C18H21O6P (P1): calculated and measured properties

### Volume
| source | value | notes |
|---|---|---|
| r2SCAN+rVV10 | 9.23 Å³/atom | calculated |
| expt. | 9.64 Å³/atom | 100 K, diffraction |